We ran GGA-PBEsol on W2Ta3C5 (space group C2/m, No. 12) (-3% biaxial strain parallel to (001)) and found that its atomic volume is 10.3 Å³/atom.
We ran r2SCAN meta-GGA on InCuAg2Au (space group R3m, No. 160) (under 2 GPa pressure) and found that its atomic volume is 17.2 Å³/atom.
We ran r2SCAN meta-GGA on Al2ScYO6 (space group P-3m1, No. 164) and found that its E_form is -3.58 eV per atom.
In the lab, unstrained CsPbF3 (Pm-3m) shows a volume of 21.77 Å³/atom (diffraction). When cubic perovskite cesium lead fluoride (-1.5% biaxial strain parallel to (001)) is calculated with PBE+D3(BJ), the atomic volume is 22.4 Å³/atom.
We ran revTPSS on Al2Ga2InP5 (space group Imm2, No. 44) (-3.6% biaxial strain parallel to (010)) and found that its calculated minimum direct band gap is 0.764 eV.
We ran SevenNet-0 (machine-learned potential) on Fe2Ti4CN (space group P-3m1, No. 164) and found that its E_form is -0.70 eV per atom.
We ran GGA-PBEsol on manganese sulfide (space group P63/mmc, No. 194) (shear strain of +2.25% between the [1-100] and [0001] directions) (remark: doubtful: it includes the strain energy of another functional's geometry) and found that its strain energy per atom is 0.423 meV atom⁻¹.
We ran GGA-PBE on NbZrN2 (space group I41/amd, No. 141) and found that its atomic volume is 11.4 Å³/atom.
Experiment gives Sr2PbO4 (Pbam) a band gap of 1.75 eV (orthorhombic Pbam, powder, 300 K, UV-Vis diffuse reflectance). When Sr2PbO4 (space group Pbam) is calculated with GGA-PBE, the calculated electronic band gap is 1.57 eV.
When SnSi7C8 (space group Cm, No. 8) (-4.5% [001] uniaxial strain) is calculated with PET-OMat-S (machine-learned potential), the strain energy per atom is 28.30 meV atom⁻¹ and the uniaxial stress σ (positive in tension) is -18.12 GPa.
We ran GGA-PBE on Ca2Mn6P5 (space group I4/mmm) and found that its unit-cell edge length a is 3.769 angstrom and its unit-cell edge length c is 27.36 angstrom.
When YLuO3 (space group P3m1, No. 156) (with the lattice vectors of LaYO3) is calculated with MACE-MPA-0+D3(BJ) (machine-learned potential), the minimum optical phonon frequency ω_min at the Γ point (imaginary modes negative) is 73.06 cm^-1.